With HSE06, we obtain for Cs₂GeClBr₃ (space group Immm, orthorhombic) (-2% isotropic strain within the (001) plane) an average electron effective mass of 0.18 mₑ.
Calculations on CdSb₂ (space group P3̄m1, trigonal) with LDA yield a volume per atom of 26.6 A^3/atom.
With SCAN, we obtain for Li₂SiSe₃ (space group Cmc2₁, orthorhombic) (remark: doubtful: it includes the strain energy of another functional's geometry) a formation energy per atom of -1.00 eV per atom.
Calculations on CuF2 (space group Cmce) (on the lattice of AuF2) with optB88-vdW yield a mean density of states in a window of roughly ±0.2 eV centred on EF of 0.716 states/eV per atom.
With r²SCAN, we obtain for HfTiPt9In (space group I4/mmm) (at 2 GPa) a volume per atom of 15.7 A^3/atom.
As measured, unstrained CoFe (Pm-3m) has a volume of 11.66 Å³/atom (diffraction). Calculations on B2 CoFe (space group Pm-3m) (+1.6% uniaxial strain along [001]) with PBEsol yield a volume per atom of 11.0 A^3/atom.
Calculations on TiRuAl₅ (space group P4/mmm, tetragonal) (-3% isotropic strain within the (001) plane) with r²SCAN yield a volume per atom of 15.4 A^3/atom.
Calculations on Si₅GeSb₈ (space group Cc, monoclinic) with LDA (remark: doubtful: it includes the strain energy of another functional's geometry) yield a formation energy per atom of 0.33 eV per atom.